Benchmark for Ba5V5O14 (P-3m1)

Lattice constant c
- calculated, PBE+U: 12.13 Å
- calculated, r²SCAN: 12.04 Å
- experiment: 11.897 Å (powder, Guinier XRD)

Lattice constant a
- calculated, r²SCAN: 5.772 Å
- calculated, PBE+U: 5.881 Å
- experiment: 5.78 Å (powder, Guinier XRD)